Calculated properties

We ran rev-vdW-DF2 on Ti2S3Te (space group P3m1) (on the lattice of Mo2S3Te) and found that its magnetic moment is 0.07 Bohr magnetons per atom.

We ran WC on CuPt2Co (space group I-4m2) and found that its magnetic moment is 0.59 Bohr magnetons per atom.

We ran PBE on CoRh (space group P-3m1) and found that its magnetic moment is 0.00 Bohr magnetons per atom.

We ran PBE0 on silver chromium diselenide (space group R3m) (+0.5% biaxial strain parallel to (0001)) and found that its magnetic moment is 0.75 Bohr magnetons per atom. When unstrained AgCrSe2 (hexagonal delafossite-type, polar R3m) is measured, the saturation moment per atom is 0.7 μB (single crystal, in a saturating field, pulsed-field magnetization).

We ran PBEsol on Pt2FeMn (space group Pmmm) (remark: not the ground state) and found that its magnetic moment is 1.86 Bohr magnetons per atom.

We ran r2SCAN on OsNa2Cl3Br3 (space group Fmm2) and found that its magnetic moment is 0.22 Bohr magnetons per atom.

When VCrBa2S6 (space group P-3m1) is calculated with PBEsol, the magnetic moment is 0.25 Bohr magnetons per atom.

We ran r2SCAN on RuNi (space group R-3m) (in the unit cell of NiCu) (remark: doubtful) and found that its magnetic moment is 0.00 Bohr magnetons per atom.

We ran PBE on CuSn3O4 (space group P4/mmm) and found that its magnetic moment is 0.09 Bohr magnetons per atom.

We ran PBE on Pd2MnSb (space group Fm-3m) (in the unit cell of MnCo2Sb) and found that its magnetic moment is 0.95 Bohr magnetons per atom. When unstrained Pd2MnSb (phase not stated) is measured, the saturation moment per atom is 1.1 μB.

When VLiNBr (space group P-6m2) (pressurized to 2 GPa) is calculated with PBE+D3(BJ), the magnetic moment is 0.10 Bohr magnetons per atom.

When FeMoPBi (space group P3m1) is calculated with PBE, the magnetic moment is 0.32 Bohr magnetons per atom.

We ran PBEsol on spinel Ti2MnO4 (+3% uniaxial deformation along [001]) and found that its magnetic moment is 0.53 Bohr magnetons per atom.

We ran LDA on D03 GaFe3 (pressurized to 5 GPa) and found that its magnetic moment is 1.44 Bohr magnetons per atom.

When Cu3Co (space group C2/m) is calculated with LDA, the magnetic moment is 0.35 Bohr magnetons per atom.

We ran PBEsol on CrScH2 (space group Pmmm) (+2% uniaxial deformation along [001]) and found that its magnetic moment is 0.54 Bohr magnetons per atom.

When elemental manganese (space group Im-3m) is calculated with BLYP (remark: not the ground state), the magnetic moment is 0.93 Bohr magnetons per atom.

When CrHgMgF6 (space group P42nm) is calculated with r2SCAN, the magnetic moment is 0.44 Bohr magnetons per atom.

When ordered EuS0.5Se0.5 (space group R-3m) is calculated with PBE, the magnetic moment is 3.49 Bohr magnetons per atom.

We ran rev-vdW-DF2 on iron monoselenide (space group Cmme) (-1.5% uniaxial deformation along [010]) and found that its magnetic moment is 0.00 Bohr magnetons per atom.

We ran r2SCAN on cubic SrVO3 (space group Pm-3m) (at 12 GPa) (remark: doubtful) and found that its magnetic moment is 0.19 Bohr magnetons per atom.

We ran LDA on Pd6FeCr (space group I4mm) (+1.5% strain along the [110] axis, no transverse cell relaxation) (remark: doubtful: the run may have ended in a false, metastable or unconverged electronic or spin state) and found that its magnetic moment is 0.34 Bohr magnetons per atom.

When MnFeGe2 (space group P6/mmm) (+0.5% biaxial strain in the (0001) plane) is calculated with LDA, the magnetic moment is 0.66 Bohr magnetons per atom.

We ran PBEsol on NiGaO3 (space group R-3) (remark: not the ground state) and found that its magnetic moment is 0.00 Bohr magnetons per atom.

When PtFeCo3Ni3 (space group P4mm) is calculated with PBE, the magnetic moment is 1.26 Bohr magnetons per atom.

When MnBe3NaF9 (space group P-6c2) is calculated with r2SCAN, the magnetic moment is 0.36 Bohr magnetons per atom.

When Ni2MnIn3O9 (space group Cmcm) is calculated with r2SCAN, the magnetic moment is 0.40 Bohr magnetons per atom.

When Fe2CrB3 (space group Amm2) is calculated with WC, the magnetic moment is 0.62 Bohr magnetons per atom.

When Ti2NbZrO8 (space group C222) (+2.4% biaxial strain parallel to (010)) is calculated with HSE06, the magnetic moment is 0.08 Bohr magnetons per atom.

We ran PBE+U on Cs2Cr6O13 (space group C2/m) and found that its magnetic moment is 0.57 Bohr magnetons per atom.

We ran r2SCAN on CoPtFe2 (space group Pmmm) and found that its magnetic moment is 2.01 Bohr magnetons per atom.

When YFeNi4Se8 (space group F-43m) (at 3 GPa) is calculated with PBE, the magnetic moment is 0.03 Bohr magnetons per atom.